Calculated properties

Task: estimate the MS2 result for BaPbGe2 (C2/m) (remark: doubtful).
Answer: average DOS within approximately ±0.4 eV of the Fermi level 0.437 states/eV per atom

Measurements on SrTiO3 (cubic perovskite, Pm-3m) find an ionisation energy of 7.5 eV ((001) face, photoelectron spectroscopy).
Task: estimate the PBEsol result for a (100) slab of tetragonal SrTiO3 (I4/mcm) (5.5 Å thin film).
Answer: ionisation energy 5.57 eV

Q: What does PBEsol give for a (10-10) slab of VNbC2 (R-3m) (4.4 Å thin film)?
A: The average DOS within approximately ±0.2 eV of the Fermi level is 0.536 states/eV per atom.

Task: estimate the BLYP result for Al4Hf2C5 (R-3m).
Answer: average DOS within approximately ±0.4 eV of the Fermi level 0.143 states/eV per atom

Q: What does r²SCAN give for a (110) slab of CoNiSi4 (I4_1/amd) (5.7 Å thin film) (remark: doubtful: it includes the strain energy of another functional's geometry)?
A: The surface energy is 1.84 J m⁻².

Task: estimate the RPBE result for an ultrathin sheet of Ca2CuO2Br2 (I4/mmm) (3 ML).
Answer: average DOS within approximately ±0.2 eV of the Fermi level 0.124 states/eV per atom

Q: What does r²SCAN give for Al substituting for Sn (next to 1 Si and 3 Sn) in Sn2Si3 (C2/m) (1 in 12)?
A: The substitution energy is -0.52 eV.

Experiment gives Co (cubic close-packed (fcc), nanocrystalline, Fm-3m) an ordered moment of 1.8 μB (film, 21.6 nm, for Co, 300 K, SQUID magnetometry).
Task: estimate the PBEsol result for beta-Co.
Answer: average DOS within approximately ±0.4 eV of the Fermi level 1.131 states/eV per atom, spin polarization ratio near the Fermi energy -63.16 % and largest atomic spin magnetic moment 1.631 Bohr magnetons

Q: What does AM05 give for C15 MgCu2?
A: The average DOS within approximately ±0.4 eV of the Fermi level is 0.372 states/eV per atom.

Task: estimate the PBE result for a (010) slab of SnGe2SeTe2 (Cm) (8.5 Å thin film).
Answer: ionisation energy 4.72 eV

Task: estimate the WC result for a (11-20) slab of TiSiC2 (P3m1) (8.0 Å thin film).
Answer: electron affinity χ 3.50 eV

In experiments on TiS2 (P-3m1), the formation enthalpy is -400.8 kJ/mol (298.15 K).
Q: What does MACE-MPA-0 (machine-learned potential) give for TiS2 (P-3m1) (remark: doubtful: it includes the strain energy of another functional's geometry)?
A: The formation energy from the elements is -1.24 eV per atom.